Simulation summary

| compound | symmetry | system | functional | result | lab value |
|---|---|---|---|---|---|
| chromium vanadate | C2 | - | r²SCAN | largest atom-resolved magnetic moment 2.31 Bohr magnetons; spontaneous magnetization 0.54 T; magnetic energy difference ΔE = E_other − E_FM (lowest-energy other order) 13 meV per magnetic atom | CrVO4 (Cmcm): ordered moment 2.1 μB (powder, for Cr, 4.2 K, low-resolution neutron diffraction) |
| Rb₂SnGeF₆ | Pm | - | rev-vdW-DF2 | density 3.73 g/cc; energy relative to competing phases 17 meV/atom | - |
| tetragonal RbCrF₃ perovskite | - | - | r²SCAN | largest atom-resolved magnetic moment 3.09 Bohr magnetons; spontaneous magnetization 0.00 T; magnetic energy difference ΔE = E_other − E_FM (lowest-energy other order) -6 meV per magnetic atom | - |
| CaHg2Sb | Cmcm | - | r2SCAN+rVV10 | density 9.19 g/cc; energy relative to competing phases 67 meV/atom; crystal binding energy relative to isolated atoms 2.12 eV per atom; electronic density of states at the Fermi level N(E_F) 0.29 per eV per atom | - |
| cadmium iodide | R-3m | - | r2SCAN with spin-orbit coupling | r²SCAN spin-splitting energy ΔE at the VBM 0.000 meV; r2SCAN Rashba coefficient α_R at the valence band maximum 0.00 eV Å; r2SCAN spin splitting at the conduction band minimum 0.000 meV; Rashba parameter at the conduction band minimum (r2SCAN) 0.00 eV Å; valence-band-edge valley splitting calculated with r²SCAN 0.000 meV | - |
| Tl₂LaBr₅ | Pbam | - | PBE | density 5.26 g/cc; energy relative to competing phases 12 meV/atom; crystal binding energy relative to isolated atoms 3.33 eV per atom | Tl2LaBr5 (Pnma): density 5.9 g/cm³ (single crystal, 5% Ce-doped) |
| Cr₂Be₃Si | Cmcm | - | r²SCAN | cell volume per atom 9.9 Å3/atom | - |
| LaLuSe3 | Cmcm | - | r2SCAN+rVV10 | calculated electronic band gap 0.76 eV | - |
| hexagonal nickel selenide | - | without spin polarization | r²SCAN | shear modulus 23 GPa; elastic modulus (E) 64 GPa | - |
| MgPt | P213 | - | PBE | density 11.04 g/cc; crystal binding energy relative to isolated atoms 4.22 eV per atom; electronic density of states at the Fermi level N(E_F) 0.42 per eV per atom | - |
| tin selenide | P6₃mc | - | r²SCAN | density 5.13 g/cc; crystal binding energy relative to isolated atoms 3.27 eV per atom | SnSe (Pnma): cohesive energy 619 kJ/mol (heats of formation); SnSe (orthorhombic distorted rock salt, Pnma): density 6.18 g/cm³ (300 K) |
| WMo₂Br₁₂ | P-31m | - | r2SCAN+rVV10 | total magnetic moment per atom 0.00 Bohr magnetons per atom | - |
| RaBaPo₂ | Fd-3m | - | r²SCAN | ΔE_f -1.83 eV per atom | - |
| Be₇BP₃ | Amm2 | - | r²SCAN | ΔE_f -0.22 eV per atom | - |
| shandite-type Ni₃In₂Se₂ | - | - | r²SCAN | total magnetic moment per atom 0.00 Bohr magnetons per atom | - |
| Rb₂BeHfO₄ | I-4 | - | r2SCAN+rVV10 | cell volume per atom 16.1 Å3/atom | - |